| compound | space group | case | functional | remark | heat of formation [eV/atom] | observed |
|---|---|---|---|---|---|---|
| TiGeO4 | P2_1/c, monoclinic | - | DFT (PBEsol) | - | -2.43 | - |
| WTiO4 | P2_1/c, monoclinic | - | DFT (PBEsol) | - | -2.48 | - |
| γ-indium monoselenide | - | 2D form, 1 layer | rev-vdW-DF2 | doubtful: it includes the strain energy of another functional's geometry | -0.44 | - |
| TiAg | P4/nmm | - | DFT (PBE) | doubtful: it includes the strain energy of another functional's geometry | -0.02 | formation enthalpy = -3.199 kJ/mol, or -0.01658 eV/atom (powder, direct synthesis calorimetry) |
| RuIr2NiAl4 | Pmmm, orthorhombic | - | DFT (PBE) | - | -0.84 | - |
| Mo3Ni | Pm-3m, cubic | - | DFT (PBEsol) | - | 0.10 | - |
| HfTi2Zr3N4 | Cm | - | LAK | doubtful: it includes the strain energy of another functional's geometry | -1.37 | - |
| LiPt | P-6m2, hexagonal | - | MACE-MPA-0 (machine-learned potential) | - | -0.62 | - |
| Gd2LuScO6 | P2_1/c, monoclinic | - | SevenNet-l3i5 (machine-learned potential) | - | -3.52 | - |
| TaMoW2CN3 | P3m1, trigonal | - | DFT (PBE) | - | -0.42 | - |
| Ba2Cl3F | Pmc21 | - | RPBE+D3 | doubtful: it includes the strain energy of another functional's geometry | -2.93 | - |
| HfTi2TaNb2N6 | Pmm2, orthorhombic | - | DFT (PBE) | - | -1.31 | - |